Benchmark for MgAgAs-type YAuPb

Lattice constant a: calculated: r²SCAN 6.798 Å; PBEsol 6.731 Å | lab: 6.729 Å (MgAgAs type, X-ray powder diffraction)
Volume: calculated: r2SCAN+rVV10 25.77 Å³/atom; PET-MAD-S 1.6 (machine-learned potential) 26.21 Å³/atom; PET-OMAD-S (machine-learned potential) 25.49 Å³/atom; PBEsol 25.42 Å³/atom; r²SCAN 26.16 Å³/atom; PBE 26.78 Å³/atom; LDA 24.69 Å³/atom; MACE-MPA-0 (machine-learned potential) 26.94 Å³/atom | lab: 25.39 Å³/atom (diffraction)